With PBEsol, we obtain for full-Heusler ScPt2Sn a lowest Γ-point phonon frequency excluding acoustic modes (imaginary reported as negative) of 39.62 cm-1. Calculations on Ca2ZnN2 (I4/mmm) with HSEsol yield a calculated min. direct gap of 1.966 eV. Experimentally, it has a smallest direct gap of 1.9 eV (crystalline Ca2ZnN2, powder). With PBEsol+D3(BJ), we obtain for ZnO (F-43m) a direction-averaged hole mass mh (harmonic mean) of 0.285 m_0. In experiments on ZnO (wurtzite, P63mc), the hole mass is 0.59 m_e. With r2SCAN, we obtain for rock-salt LaS (Fm-3m) ((001) biaxial strain, ε = -1%) an electronic density of states near the Fermi level (within about 0.2 eV) of 0.547 states/eV per atom, a mean magnitude of the group velocity on the Fermi surface of 7.257 10⁵ m/s, a direction-averaged ωp of 5.896 eV, an in-plane Drude plasma frequency of 5.936 eV, an intraband plasma frequency ωp (E ∥ c) of 5.816 eV and a ρ0λ averaged over transport directions of 11.13 10⁻¹⁶ Ω m². Calculations on Be (P6_3/mmc) ((10-10) biaxial strain, ε = +0.75%) with r2SCAN yield an electronic density of states near the Fermi level (within about 0.2 eV) of 0.057 states/eV per atom, a direction-averaged ωp of 5.805 eV, a ρ0λ averaged over transport directions of 19.71 10⁻¹⁶ Ω m², a strain energy of 0.924 meV atom⁻¹ and a ⟨σ∥⟩ (tension positive) of 2.493 GPa. With WC, we obtain for rhombohedral KNbO3 (R3m) (at 6 GPa) a volume per atom of 12.4 Å^3/atom. When KNbO3 (P4mm) at ambient pressure is measured, the volume is 12.98 Å³/atom (diffraction). Calculations on ScInN2 (P4/mmm) ((001) biaxial strain, ε = -2%) with PBEsol yield a strain energy of 12.12 meV atom⁻¹ and a ⟨σ∥⟩ (tension positive) of -8.380 GPa. Calculations on α-Li2O ((001) biaxial strain, ε = -3%) with GW (G0W0 from PBEsol) yield a calculated min. direct gap of 8.360 eV.